Computed values

B2 AlRu | AM05 | volume 13.2 Å³/atom [experiment: volume 13.39 Å³/atom (diffraction)]
ScHg₃C in Pm3̄m | DFT-LDA | formation energy 0.83 eV/atom
Re₂O₄Cl₅ in P1, +1.5% biaxial strain in the (001) plane, other dimensions held | r²SCAN+rVV10 | mean distance to the nearest neighbour 1.961 Å | shortest distance from Cl to its first shell of neighbours 2.197 Å | longest distance from Cl to its first shell of neighbours 2.304 Å
NbRuRhCo in Pmmm, +4.5% biaxial strain in the (001) plane | DFT (PBEsol) | density of states within about 0.2 eV of the Fermi level 1.016 states/eV per atom | mean Fermi velocity 3.559 10⁵ m/s | energy relative to the unstrained cell 64.39 meV/atom | mean in-plane stress, positive in tension 16.17 GPa
AgNbO₃ in Cmcm, -1% uniaxial strain along [001] | PET-OMAD-S (machine-learned potential) | energy relative to the unstrained cell 1.096 meV/atom | uniaxial stress, positive in tension -3.002 GPa
CsCl-type VRu, +1% biaxial strain in the (001) plane | DFT (r2SCAN) | density of states within about 0.2 eV of the Fermi level 1.537 states/eV per atom | mean Fermi velocity 3.109 10⁵ m/s | energy relative to the unstrained cell 2.527 meV/atom | mean in-plane stress, positive in tension 2.997 GPa
CdHgSeTe in P3m1, -1% uniaxial strain along [0001] | DFT (PBEsol) | volume 31.3 Å³/atom
ScAlN2 in C2/m | DFT (PBE) | calculated smallest direct gap 1.687 eV